Computed values

With PBE0, we obtain for a neutral F interstitial in Hf3TiO8 (I-42m) (24-atom cell) a calculated gap between the highest occupied and lowest unoccupied levels of 3.746 eV, a M_tot per cell of 1 μB and a maximum atom-resolved spin moment of 0.474 μB.
Calculations on In2AlGaP3As (Amm2) with HSE06 hybrid DFT yield a calculated widest band gap in the vicinity of the Fermi level of 1.564 eV and a calculated gap between the highest occupied and lowest unoccupied levels of 1.564 eV.
Calculations on KNaNb2O6 (R3) with SevenNet-l3i5 (machine-learned potential) yield a ΔEf of -2.42 eV/atom.
With DFT (PBE), we obtain for Sn at the Al position (site 3 of 5) in WMoAl10 (P312) (sublattice concentration 1/30) (remark: doubtful: it includes the strain energy of another functional's geometry) a substitution energy E_sub of 1.46 eV.
Calculations on hexagonal FeGe (P6/mmm) with DFT (PBE) yield an a-axis length of 4.961 Å, a c-axis lattice parameter of 4.044 Å, a crystallographic density Dx of 7.424 g/cm³, an average nearest-neighbor distance ⟨dNN⟩ of 2.478 Å and a separation of the closest pair of atoms of 2.478 Å. Experiment gives it a = 5.002, c = 4.055 Å.
With PET-OMAD-S (machine-learned potential), we obtain for a neutral vacancy on the Si sublattice in tetragonal SiS2 (I-42d) (30-site supercell, μ_Si at the Si-rich limit) a ΔEf of 4.13 eV.
Calculations on the (010) Cd4S3Se surface (Cm) (4.2 Å thin film) with PBE+D3 yield an electron affinity χ of 3.51 eV.
Calculations on Al2InGaP4 (P-42m) with rSCAN (remark: doubtful) yield a conduction-band effective mass of 0.21 m_0.
With DFT-LDA, we obtain for the (100) In2SeS surface (Pmn2_1) (8.1 Å thin film) an ionization potential (IP) of 5.65 eV.
With DFT (PBEsol), we obtain for a neutral Mo-on-Ti antisite defect in Ti2WMoAl12 (I4/mmm) (32 atoms per supercell) a density of states within about 0.4 eV of the Fermi energy of 0.336 states/eV per atom.
With DFT (PBE), we obtain for CoAl7 (P-1) a density of states within about 0.4 eV of the Fermi energy of 0.450 states/eV per atom.
With PBE+D3(BJ), we obtain for a sheet of VSn4S10 (C2/m) (2 layers) (remark: doubtful: the cells may differ in a second way, such as a distortion that only some of them made, so their differences needn't come from the stated change) a cleavage energy Ecl of 0.32 J m-2.
Calculations on the (110) PaSO surface (F-43m) (8.4 Å thin film) with r2SCAN meta-GGA yield a density of states within about 0.2 eV of the Fermi energy of 1.674 states/eV per atom.
Calculations on Ba2Sr3CdO6 (Pmm2) with PBE+D3 yield an average volume per atom of 17.8 Å^3/atom.
Calculations on Sc3In2N5 (C2/m) with DFT (PBE) (remark: doubtful) yield a directionally averaged hole effective mass (harmonic mean) of 0.780 m_0.
Calculations on the (001) ReCoSi2 surface (P2_1) (4.7 Å thin film) with DFT (PBEsol) yield a density of states within about 0.2 eV of the Fermi energy of 1.134 states/eV per atom.
Calculations on NbSiC2 (P3m1) with r2SCAN meta-GGA (remark: doubtful: it includes the strain energy of another functional's geometry) yield a ΔEf of -0.08 eV/atom.
With MACE-MPA-0+D3(BJ) (machine-learned potential), we obtain for Sb4Se3Te3 (Pm) a frequency of the lowest Γ-point optical mode (negative values denote imaginary frequencies) of 50.40 cm-1.
With PET-OMat-S (machine-learned potential), we obtain for neutral interstitial N in GaAlNP (Pmm2) (32-atom supercell, elemental reference states) a ΔEf of 0.77 eV.
Calculations on AlBP2 (P-4m2) with revPBE+D3 yield an average volume per atom of 15.8 Å^3/atom.
Calculations on In2AlP2Sb (Imm2) with DFT (PBEsol) yield a calculated widest band gap in the vicinity of the Fermi level of 0.289 eV and a calculated gap between the highest occupied and lowest unoccupied levels of 0.289 eV.
Calculations on As at the Ge position (site 3 of 3) in Pd4GeSi (P-6) (sublattice concentration 1/6) with r2SCAN meta-GGA (remark: doubtful: it includes the strain energy of another functional's geometry) yield a substitution energy E_sub of 0.29 eV.
Calculations on HfTiSe4 (C2/m) with PBE+D3(BJ) yield a mean interlayer d-spacing of 5.970 Å.
Calculations on Pb3Cd3SeS2Te3 (Cm) with SevenNet-0 (machine-learned potential) yield a ΔEf of -0.44 eV/atom.
With DFT (PBE), we obtain for the (100) Ga4AlP5 surface (I-4m2) (5.8 Å thin film) an average nearest-neighbor distance ⟨dNN⟩ of 2.360 Å, a vertical distance between the film's topmost and bottommost nuclei of 4.320 Å and a separation of the closest pair of atoms of 2.332 Å.
With DFT (PBEsol), we obtain for a neutral vacancy on the Nb sublattice in ZrNb2CN2 (I4/mmm) (30 atoms per supercell) a density of states within about 0.4 eV of the Fermi energy of 0.338 states/eV per atom.
Calculations on the (10-10) wurtzite GaN surface (P6_3mc) (5.5 Å thin film) with DFT (PBEsol) yield an electron affinity χ of 3.89 eV. In experiments on it, the electron affinity is 4.06 eV ((10-10) face, scanning tunnelling spectroscopy in vacuum).
Calculations on the (001) surface of Ta2NbSi6 (C222) (6.6 Å film) with DFT (PBEsol) (remark: doubtful: it includes the strain energy of another functional's geometry) yield a surface formation energy of 2.63 J m-2.
With PBE+D3, we obtain for InGaSSe (R3m) (remark: doubtful: it includes the strain energy of another functional's geometry) a ΔEf of -0.59 eV/atom.
With DFT (PBE), we obtain for YLuTaNbO8 (P2) an average volume per atom of 12.4 Å^3/atom.
Calculations on a neutral vacancy on the C sublattice (4-fold site) in InAl3C3 (P-6m2) (28 atoms per supercell) with WC yield a density of states within about 0.4 eV of the Fermi energy of 0.192 states/eV per atom.
Calculations on a two-dimensional (2D) nanosheet of Ga6TeSe5 with HSE06@PBE yield a calculated bandgap of 2.60 eV.